First-principles data

GW (G₀W₀@PBE) predicts that HgF2 (Fm-3m) has a theoretical smallest direct gap of 2.669 eV. In the lab, unstrained AlP (F-43m) shows a smallest direct gap of 3.6 eV (298 K, at zone centre). HSE06 gives zinc-blende AlP (F-43m, No. 216) ((001) in-plane biaxial strain of +1%) a theoretical smallest direct gap of 4.040 eV. In the lab, Mg (P63/mmc) shows a volume of 23.79 Å³/atom (diffraction). r2SCAN predicts that hcp Mg (P63/mmc) has a V/N of 22.6 Å^3/atom. PBEsol gives hexagonal ReB2 (at 12 GPa) a ρ_0 × λ (∥ c) of 5.969 10⁻¹⁶ Ω m². Experimentally, SiC (3C (zinc blende), F-43m) at ambient pressure has a highest zone-centre phonon of 797.5 cm⁻¹ (292 K, FTIR reflectance). Tersoff (force field) gives 3C-SiC (F-43m, No. 216) (at 15 GPa) (remark: without LO-TO splitting) a highest optical phonon frequency at Γ of 1057 cm^-1. Experimentally, unstrained InP (F-43m) has a density of 4.787 g/cm³ (300 K). Experimentally, unstrained InP (cubic, F-43m) has a = 5.87 Å (single crystal). PBEsol predicts that zinc-blende InP (F-43m) (-0.75% biaxial strain in the (111) plane) has a lattice parameter along the a axis of 5.854 Å, a ρ of 4.829 g/cc, a mean nearest-neighbour distance of 2.533 Å, a shortest In nearest-neighbour distance of 2.533 Å, a longest In bond length in the first coordination shell of 2.541 Å and a strain perpendicular to the (111) plane of 0.466 %. Measurements on CdTe (F-43m) find a formation enthalpy of -0.479 eV/atom (single crystal, 298 K). PBE gives wurtzite CdTe (P63mc) a formation energy of -0.45 eV/atom. As measured, unstrained TiO2 (anatase, I41/amd) has an electron mass of 1 m_e (single crystal). GFN1-xTB (tight binding) gives anatase TiO2 (I4_1/amd, No. 141) ((001) in-plane biaxial strain of +2%) (remark: doubtful) an electron effective mass m* of 1.14 mₑ. r2SCAN predicts that B6 V2 Zr1 (R-3m, No. 166) (remark: doubtful: it includes the strain energy of another functional's geometry) has an energy of mixing ΔE_mix (reference states: ZrB2 and VB2, both in space group P6/mmm) of 104.2 meV atom⁻¹. PW91 predicts that Ag1 Al2 Ti1 (P4/mmm, No. 123) has a theoretical band gap of 0.00 eV. PBEsol gives TlYTe2 (R-3m) (remark: doubtful: the gap is so narrow that the bands may be inverted) a m_h* (harmonic average over directions) of 0.175 mₑ. PBEsol predicts that Al2 As1 In1 P2 (I-4m2, No. 119) has a m_h* (harmonic average over directions) of 0.240 mₑ, a G_Hill of 38.72 GPa, a Young's modulus (Voigt–Reuss–Hill average) of 99.11 GPa, a second-order elastic constant C11 of 135.3 GPa and a second-order elastic constant C12 of 33.10 GPa.